NaLa(SO4)2 (P-1): theory against experiment

### Volume
| source | value | notes |
|---|---|---|
| lab | 12.27 Å³/atom | diffraction |
| HSE | 12.73 Å³/atom | calculated |
| r2SCAN+rVV10 | 12.31 Å³/atom | calculated |
| r²SCAN | 12.55 Å³/atom | calculated |